Computed values

Q: What does r2SCAN+rVV10 give for Cd4Te3Se (space group I-42m)?
A: The atomic volume is 33.0 Å³ per atom.

Task: estimate the r2SCAN result for the (010) surface of KHg (space group P-1).
Answer: surface energy per unit area 0.20 J/m²

Task: estimate the r2SCAN result for the (210) surface plane of TaW (space group Fd-3m).
Answer: E_vac − EF 4.21 eV

Q: What does r2SCAN give for Ba3SnN (space group P63/mmc)?
A: The atomic volume is 34.6 Å³ per atom.

Task: estimate the r2SCAN result for Ba4Ir3O10 (space group Cmce).
Answer: bulk modulus B 108 GPa

Q: What does HSE06 give for CuAlP2S6 (space group R3)?
A: The computed smallest valence-to-conduction band separation at the same k-point is 3.36 eV.

Q: What does DD-RSH-CAM with spin-orbit coupling give for KAlTe2 (space group I4/mcm)?
A: The computed energy gap is 2.69 eV.

Task: estimate the r2SCANh result for Al31BC16Se8S8 (space group P1).
Answer: atomic volume 15.6 Å³ per atom

Task: estimate the r2SCAN+rVV10 result for 2H-tantalum diselenide (space group P63/mmc).
Answer: net magnetic moment μ 0.00 μ_B/atom

Q: What does r2SCAN give for Mg8Sn (space group Cmcm)?
A: The crystal density is 2.56 g/cm³, the energy above the convex hull of competing phases is 50 meV/atom, the cohesive energy is 1.92 eV atom⁻¹ and the density of states at the Fermi energy is 0.39 per eV per atom.

Q: What does HSE06 give for Ba8In8O19 (space group Cm)?
A: The minimum vertical separation between the two lowest conduction bands near the CBM (HSE06, up to 5 eV) is 0.88 eV.

Task: estimate the r2SCAN result for KLiS (space group P63/mmc).
Answer: bulk modulus B 30 GPa

Q: What does vdW-DF-cx give for Nb2PdTe6 (space group C2/m)?
A: The atomic volume is 26.0 Å³ per atom.

Task: estimate the r2SCAN result for the (111) surface of VW4Mo4 (space group Fmmm).
Answer: surface energy per unit area 3.43 J/m²

Q: What does r2SCAN give for Th5AsSe4 (space group Immm)?
A: The atomic volume is 26.4 Å³ per atom.

Q: What does r2SCAN give for Ca3Ni6Ge2 (space group Im-3m)?
A: The crystal density is 5.90 g/cm³, the energy above the convex hull of competing phases is 45 meV/atom, the cohesive energy is 4.14 eV atom⁻¹ and the density of states at the Fermi energy is 0.58 per eV per atom.

Task: estimate the r2SCANh result for MnTi15S32 (space group R-3m).
Answer: crystal density 3.18 g/cm³ and energy above the convex hull of competing phases 31 meV/atom

Q: What does PBEsol give for Sr7Bi16HgO48 (space group P-31m)?
A: The bulk modulus B is 81 GPa.

Q: What does r2SCAN+rVV10 give for bismuth sulfide (space group R-3m)?
A: The G-modulus is 21 GPa and the elastic modulus is 53 GPa.
Experimentally, Bi2S3 (Pnma) has a Young's modulus of 41.5 GPa.

Q: What does r2SCAN give for Li6Ba2Mg (space group C2/m)?
A: The atomic volume is 31.2 Å³ per atom.

Q: What does r2SCAN+rVV10 give for CuGeSiP3 (space group Cm)?
A: The G-modulus is 60 GPa and the elastic modulus is 150 GPa.

Q: What does r2SCAN give for ordered Cu3Sn0.5Ge0.5 (space group Pmm2)?
A: The crystal density is 8.99 g/cm³, the energy above the convex hull of competing phases is 35 meV/atom, the cohesive energy is 3.78 eV atom⁻¹ and the density of states at the Fermi energy is 0.25 per eV per atom.

Q: What does RPBE give for the (112) surface plane of Th3P4-type La3Te4 (slab: large)?
A: The Ead of H using RPBE is -0.41 eV, the Ead of Cl using RPBE is -2.34 eV and the difference in energy of adsorption (H minus Cl) at the GGA-RPBE level is 1.93 eV.

Task: estimate the r2SCAN result for the (011) surface plane of ZrMnIr (space group Imma).
Answer: surface energy per unit area 2.30 J/m²

Q: What does r2SCAN, against HSE06's band edges give for copper at the scandium position in B-type scandium oxide (space group C2/m)?
A: The donor level below the CBM is 4.41 eV, the acceptor CTL w.r.t. VBM is 1.93 eV and the energy separation between the deepest defect level and the nearest band edge is 1.93 eV.

Task: estimate the r2SCAN result for LiScSi2O6 (space group C2/c).
Answer: crystal density 3.07 g/cm³, energy above the convex hull of competing phases -5 meV/atom and cohesive energy 6.37 eV atom⁻¹

Task: estimate the the study of a defect (r2SCAN+rVV10, against HSE06's band edges) result for the fluorine interstitial in Sn3WO6 (space group C2/c).
Answer: defect formation energy E_f (EF at midgap, most favorable chemical potentials) 0.85 eV and interstitial E_f at EF = Eg/2 (elemental chemical potential) -2.81 eV

Task: estimate the r2SCAN result for the (103) surface of Zr2Nb2Rh (space group I4/mmm).
Answer: surface energy per unit area 1.99 J/m²

Q: What does BEEF-vdW give for lead zirconate (space group Pbam)?
A: The ΔHf is -2.51 eV atom⁻¹.

Q: What does r2SCAN give for the (0001) surface plane of Zr5Ge3C (space group P63/mcm)?
A: The surface energy per unit area is 1.92 J/m².

Q: What does r2SCAN+U+rVV10 give for the (110) surface plane of Cu3SiO4 (space group I-42m)?
A: The surface energy per unit area is 0.95 J/m².

Task: estimate the r2SCAN result for Fe3Ni12Ge (space group Im-3m).
Answer: largest atomic magnetic moment 3.20 Bohr magnetons, magnetisation μ0M 1.14 T, magnitude of the spin polarisation P at the Fermi energy 52 % and energy of the lowest non-ferromagnetic order relative to the ferromagnetic state 55 meV per magnetic atom